DFT results

| Compound | Space group | Case | Theory | Remark | Result | observed |
|---|---|---|---|---|---|---|
| AuScTe2 | R-3m, #166 | - | SCAN | - | hole eff. mass (directional harmonic avg.) 0.247 m_0 | - |
| PtSrZn | P6_3/mmc, #194 | - | GGA-PBEsol | - | compression modulus 66 GPa | - |
| LaFBr2 | P63/mmc | +1.5% uniaxial strain along [11-20], other dimensions held | HSE06+D3 | - | wavenumber of the lowest-lying optical phonon at the Brillouin zone centre (negative if imaginary) 11.02 cm-1 | - |
| AlGeTa | P4/nmm, #129 | same cell size and shape as MgTaGe | r2SCAN meta-GGA | - | mean NN distance 2.787 angstrom; Al-site bond length averaged over the 9 nearest neighbours 2.870 angstrom | - |
| CaMg2Ni2 | I4/mmm, #139 | - | GGA-PBEsol | - | ρλ perpendicular to the c-axis 17.49 10⁻¹⁶ Ω m²; ρλ product along [001] 8.716 10⁻¹⁶ Ω m²; νH 0.320; vL (polycrystal) 5.110 km/s; transverse elastic wave velocity in the polycrystal 2.631 km/s; Debye temperature (elastic) 331.1 K | - |
| Li3O4Ta | C2/m, #12 | - | r2SCAN+D3(BJ)-ATM | - | formation energy from the elements -2.7 eV per atom | - |
| Pd4S | P-421c | - | HSE06 hybrid DFT | - | computed band-gap energy 0.0 eV | - |
| Ag2F5In | Immm, #71 | - | GGA-PBEsol | doubtful | hole eff. mass (directional harmonic avg.) 4.099 m_0 | - |
| ordered Sr0.5Ca0.5Cd | Amm2, #38 | - | PET-OMat-S (machine-learned potential) | - | Hill shear modulus 6.78 GPa; isotropic Young's modulus in the Voigt–Reuss–Hill (VRH) scheme 18.40 GPa; νH 0.356; vL (polycrystal) 2.623 km/s; transverse elastic wave velocity in the polycrystal 1.240 km/s; Debye temperature (elastic) 129.3 K | - |
| C4Hf2TaW | I4/mmm, #139 | - | GGA-PBEsol | - | V/N 11 Å³/atom | - |
| O2Te | Fdd2, #43 | - | WC | doubtful: the k-points may have missed a band edge, or a crossing of bands | computed min. direct gap 3.781 eV | O2Te (alpha-O2Te (paratellurite), P41212): smallest direct gap = 3.79 eV (powder, diffuse reflectance spectroscopy) |
| Bi4S3OCl4 | P3m1 | - | GGA-PBEsol | doubtful | effective mass of electrons 0.76 m_0 | - |
| InN6Sc2Y3 | P2/m, #10 | - | GGA-PBEsol | - | vL (polycrystal) 7.616 km/s; transverse elastic wave velocity in the polycrystal 4.546 km/s; Debye temperature (elastic) 636.0 K | - |
| Cu2S2SeSn | Imm2, #44 | - | r2SCAN meta-GGA | - | V/N 21 Å³/atom | - |
| PbSSe2TeZn3 | Pm, #6 | - | HSE06 hybrid DFT | - | highest Gamma-point phonon wavenumber of the calculated cell 304.3 cm-1; ΔE_mix vs. Pm PbZn3TeSe3 and Pm PbZn3TeS3 -9.157 meV atom⁻¹ | - |
| ordered Ga0.5Al0.5S | P-6m2, #187 | - | vdW-DF2 | - | effective mass of electrons 0.24 m_0 | - |